{"compound": "Zr5Sn3", "space_group": "P63/mcm", "measured": "formation enthalpy -569.6 kJ/mol (direct synthesis calorimetry)", "method": "HSE06", "formation enthalpy [eV atom⁻¹]": -0.68}
{"compound": "Ge3 La5", "space_group": "P63/mcm, hexagonal", "method": "PBEsol", "formation enthalpy [eV atom⁻¹]": -0.69}
{"compound": "Cl4 Ta1", "space_group": "C2/m, monoclinic", "measured": "formation enthalpy -705 kJ/mol (monoclinic, 298 K)", "method": "BLYP", "formation enthalpy [eV atom⁻¹]": -1.40}
{"compound": "1T-TiSe2", "space_group": "P-3m1, trigonal", "method": "LDA", "formation enthalpy [eV atom⁻¹]": -1.15}